PET-OMat-S (machine-learned potential) gives MoCo3Si5 (space group P3m1) a Hill-averaged shear modulus G_H of 77.95 GPa, a VRH-averaged elastic modulus E of 201.1 GPa, a C11 of 258.7 GPa, a C12 of 99.05 GPa, a C13 of 112.8 GPa and a C33 of 267.4 GPa. DFT-r2SCAN gives CsMg2I5 (space group C2, monoclinic) a Debye temperature from elastic wave velocities of 86.19 K. DFT-PBEsol gives W17O47 (space group P2/m, monoclinic) an a of 12.33 Å, a length of lattice vector b of 3.789 Å, a unit-cell edge length c of 18.87 Å, a density of 7.487 g/cc, an average nearest-neighbour interatomic distance of 1.877 Å and a lattice angle β of the conventional cell of 102.6 deg. When it is measured, a = 18.84, b = 3.787, c = 12.33 Å (diffraction, on the paper's own axes). optPBE-vdW gives Mn3Zn11 (space group Immm, orthorhombic) a total magnetic moment per atom of 0.57 μ_B/atom. optB88-vdW predicts that SiSe2 (space group P-3m1, trigonal) has a C33 of 33.91 GPa, a C44 of 9.01 GPa and a Hill-averaged Poisson ratio of 0.240. DFT-r2SCAN gives NbWMo4 (space group Cmmm, orthorhombic) an a of 4.488 Å, a length of lattice vector b of 9.525 Å, a unit-cell edge length c of 4.494 Å, a density of 11.42 g/cc and an average nearest-neighbour interatomic distance of 2.740 Å. MACE-MPA-0 (machine-learned potential) gives RhCo3Al4 (space group P4/mmm) a Hill-averaged shear modulus G_H of 111.0 GPa, a VRH-averaged elastic modulus E of 279.3 GPa, a C11 of 315.6 GPa, a C12 of 129.1 GPa, a C13 of 135.8 GPa and a C33 of 298.8 GPa. PET-OMat-S (machine-learned potential) gives CsTlRuBr6 (space group I-4m2, tetragonal) an average volume per atom of 34.2 Å3/atom.